Simulation summary

With MACE-MPA-0 (machine-learned potential), we obtain for ferroelectric LiO₃Ta a volume of 11 A^3/atom. Experiment gives LiO3Ta (R3c) a volume of 10.57 Å³/atom (293 K, diffraction).
With PET-MAD-S 1.6 (machine-learned potential), we obtain for ordered LuSe₀.₈S₀.₂ [I4/mmm] ((001)-plane biaxial strain: -2%) a volume of 21 A^3/atom.
With optB88-vdW, we obtain for Ge4Sn2STe5 [P3m1] a calculated E_g of 0.3 eV.
With WC, we obtain for CGaTaTi [P3̄m1] (in the HfTaGaC lattice) a mean density of states in a window of roughly ±0.2 eV centred on E_F of 0.340 states/eV per atom.
Calculations on ordered Mg₀.₅Cd₀.₅S [P4̄m2] with DD-RSH-CAM yield a calculated E_g of 3.9 eV.
With HSE, we obtain for PbHg2S2Se [Cmc21] a formation enthalpy of -0.3 eV atom⁻¹.
With HLE16, we obtain for O₈Pb₂Zr₃ [C2/m] an effective mass of electrons of 1.71 m_e.
With HSE06+D3(BJ), we obtain for Ca₆I₆O₂S [P3̄1m] a B_0 of 31 GPa.
With r2SCAN+D3(BJ), we obtain for C₂H₄N₂O₂ [P2₁/c] an effective mass of electrons of 1.26 m_e.
Calculations on AsLuO₃ [R3m] with GGA-PBEsol yield a B_0 of 79 GPa.
Calculations on Co₃FePt₃ [R3m] with EAM (force field) yield a wavenumber of the lowest-lying optical phonon at the Brillouin zone centre (negative if imaginary) of 36.69 cm⁻¹.
With PET-MAD-S 1.6 (machine-learned potential), we obtain for As₄BePbSn₂ [I4̄] a G_VRH of 3.85 GPa, an E_Hill of 11.24 GPa, an elastic stiffness constant C11 of 60.34 GPa, an elastic stiffness constant C12 of 42.09 GPa, an elastic stiffness constant C13 of 41.55 GPa and an elastic stiffness constant C33 of 64.06 GPa.
With HSE, we obtain for AgBaCu₂ [R3̄m] a mean density of states in a window of roughly ±0.2 eV centred on E_F of 0.327 states/eV per atom, a Fermi-surface average of v_F of 6.642 10⁵ m/s, a G_VRH of 15.55 GPa, an E_Hill of 41.59 GPa, an elastic stiffness constant C11 of 84.57 GPa and an elastic stiffness constant C12 of 48.20 GPa.
Calculations on ScInPbCl6 [P312] (+1% uniaxial strain along [0001]) with HSE yield a length of lattice vector a of 7.113 Å, a cell parameter along the c axis of 6.833 Å, a mass per unit volume of 3.215 g/cc, an average nearest-neighbor distance of 2.633 Å, a min. Sc–1NN distance of 2.505 Å and a longest Sc bond length in the first coordination shell of 2.505 Å.
Calculations on NbS₆W₂ [P6̄m2] with r²SCAN (remark: doubtful: it includes the strain energy of another functional's geometry) yield a formation enthalpy of -1.0 eV atom⁻¹.
With HSE06+D3(BJ), we obtain for C₁₈H₁₀Cl₂O₂Te₂ [P1̄] (remark: doubtful) a hole eff. mass (directional harmonic avg.) of 3.030 m_e.